Simulation summary

compound & symmetry & system & experimental value & theory & remark & result \\
\hline
Mg$_4$CdHgS$_6$ & P1, No. 1 & on the lattice of Mg4CdHgSe6 & - & B3LYP & - & calculated smallest valence-to-conduction band gap at the same k-point 2.793 eV \\
FeMnSb$_2$O$_8$ & Cmmm, No. 65 & - & - & r2SCAN & - & electronic DOS in a window of about ±0.4 eV centered on the Fermi energy 0.150 states/eV per atom; spin polarization near E$_F$ -25.96 %; largest local spin magnetic moment μ$_{spin}$ 4.158 μB \\
PuSi$_3$ & P4/mmm, No. 123 & - & - & PBEsol+SOC & - & total magnetic moment per atom 0.0 μB/atom \\
NpAlGa & P6/mmm, No. 191 & - & - & HISS & - & calculated band gap 0.0 eV \\
Cu4CdSi2S7 & C2 & - & - & TASK & - & calculated band gap 2.3 eV \\
Na$_2$H$_4$AlO$_4$Cl & P4/nmm, No. 129 & - & - & PBEsol & - & static dielectric constant 6 \\
MoIrNi & P2$_1$/m, No. 11 & -1% biaxial strain in the (001) plane & - & HSEsol & - & electronic DOS in a window of about ±0.2 eV centered on the Fermi energy 0.525 states/eV per atom; strain energy E$_s$ 3.978 meV/atom; average in-plane stress (tensile positive) -4.744 GPa \\
MnCoNi$_{14}$ & Amm2, No. 38 & -2.4% uniaxial strain along [010] & - & PBEsol & - & electronic DOS in a window of about ±0.4 eV centered on the Fermi energy 1.453 states/eV per atom; spin polarization near E$_F$ -48.85 %; largest local spin magnetic moment μ$_{spin}$ 2.874 μB; strain energy E$_s$ 6.241 meV/atom; axial stress under uniaxial loading (tensile positive) -8.291 GPa \\
CO2-III & Cmce & +2.25% biaxial strain in the (010) plane & CO2 (alpha-CO2 (cubic), Pa-3): highest zone-centre phonon = 2344 cm⁻¹ (film, 65 K, infrared transmission spectroscopy) & r2SCAN+D3(BJ) & without LO-TO splitting & top zone-centre optical mode 2389 cm^-1 \\
La3LuIn4 & P4/mmm & - & - & PBEsol & - & electronic DOS in a window of about ±0.2 eV centered on the Fermi energy 0.600 states/eV per atom \\
TlCuCdS$_2$ & P2/c, No. 13 & - & - & PBEsol & - & volume 24 Å³ per atom \\
strontium superoxide & C2/c, No. 15 & - & - & PBEsol & - & a 4.878 Å; unit cell dimension b 7.928 Å; c-axis lattice parameter 6.306 Å; crystal density 4.138 g cm⁻³; nearest-neighbor distance averaged over all atoms 1.578 Å; lattice angle β of the conventional cell 93.55 ° \\
K$_2$TaBr$_6$ & Fm-3m, No. 225 & - & - & SevenNet-l3i5 (machine-learned potential) & - & volume 34 Å³ per atom \\
Hg$_3$Zn$_2$Te$_5$ & Cm, No. 8 & - & - & Stillinger-Weber (force field) & - & polycrystalline shear modulus in the Voigt-Reuss-Hill approximation 16.44 GPa; VRH Young's modulus 44.11 GPa; Poisson's ratio (Hill) 0.342; longitudinal sound speed in the polycrystalline material 3.073 km s⁻¹; v$_t$ (polycrystal) 1.507 km s⁻¹; elastic Debye temperature θ$_D$ 159.7 K \\
HfSn$_2$S$_4$Se$_2$ & Cm, No. 8 & - & - & rev-vdW-DF2 & - & heat of formation -0.8 eV atom⁻¹ \\
scandium disilicide & Cmcm, No. 63 & +1.5% shear strain between [010] and [100] & - & PBEsol & - & electronic DOS in a window of about ±0.2 eV centered on the Fermi energy 0.370 states/eV per atom; strain energy E$_s$ 0.981 meV/atom; stress in shear 1.278 GPa \\